Computed values

Ge1 Hf1 O4 (Cmmm, orthorhombic) by SevenNet-0 (machine-learned potential) (remark: without LO-TO splitting) -> highest zone-center phonon 767 cm-1
Ti2TaCo3 (Cm) by EAM (force field) (remark: without LO-TO splitting) -> highest zone-center phonon 334 cm-1
Zn2SSe (P3m1), -1% biaxial strain in the (0001) plane by SevenNet-0 (machine-learned potential) (remark: without LO-TO splitting) -> highest zone-center phonon 264 cm-1
AlGaSb2 (P-4m2) by GGA-PBE (remark: without LO-TO splitting) -> highest zone-center phonon 316 cm-1
Al1 B2 (P6/mmm, hexagonal) by GGA-PBEsol (remark: without LO-TO splitting) -> highest zone-center phonon 987 cm-1 [experimental value: highest zone-centre phonon 980 cm⁻¹ (hexagonal Al1 B2-type, Raman scattering)]
As1 Ca4 O3 Rb1 (P-6m2, hexagonal), -1.6% uniaxial deformation along [0001] by GGA-PBE (remark: without LO-TO splitting) -> highest zone-center phonon 475 cm-1
rocksalt BaS (Fm-3m, cubic), +1% uniaxial deformation along [001] by GGA-PBE (remark: without LO-TO splitting) -> highest zone-center phonon 140 cm-1 [experimental value: unstrained BaS (Fm-3m): highest zone-centre phonon 150 cm⁻¹ (infrared reflection TO mode)]
half-Heusler ThNiSn by r²SCAN (remark: without LO-TO splitting) -> highest zone-center phonon 153 cm-1
S3 Sb4 Te3 (C2/m, monoclinic) by PBE+D3(BJ) (remark: without LO-TO splitting) -> highest zone-center phonon 243 cm-1
Nb1 Se2, 2D sheet, +0.75% equibiaxial in-plane strain by GFN1-xTB (tight binding) (remark: without LO-TO splitting) -> highest zone-center phonon 259 cm-1
rutile GeO₂ (P4₂/mnm, tetragonal), [110] axis strained by +1.5%, remaining dimensions unchanged by PET-OMat-S (machine-learned potential) (remark: without LO-TO splitting) -> highest zone-center phonon 765 cm-1 [experimental value: unstrained GeO2 (rutile, P42/mnm): highest zone-centre phonon 870 cm⁻¹ (single crystal, B2g, Raman)]
B2 C1 S1 (R3m, rhombohedral), 4.5 GPa by GGA-PBEsol (remark: without LO-TO splitting) -> highest zone-center phonon 1059 cm-1
Sr2ZrNbO6 (I4/m) by MACE-MPA-0 (machine-learned potential) (remark: without LO-TO splitting) -> highest zone-center phonon 662 cm-1
Pb2SiN2Cl2 (C2/m) by GGA-PBE (remark: without LO-TO splitting) -> highest zone-center phonon 1044 cm-1
Al2 Cd1 S4 (Fd-3m, cubic), keeping the CdAl₂Se₄ lattice by GGA-PBE (remark: without LO-TO splitting) -> highest zone-center phonon 327 cm-1 [experimental value: unstrained Al2 Cd1 S4 (I-4): highest zone-centre phonon 449 cm⁻¹ (single crystal, Raman scattering)]
N3 Sc2 Y1 (P-3m1, trigonal) by GGA-PBE (remark: without LO-TO splitting) -> highest zone-center phonon 603 cm-1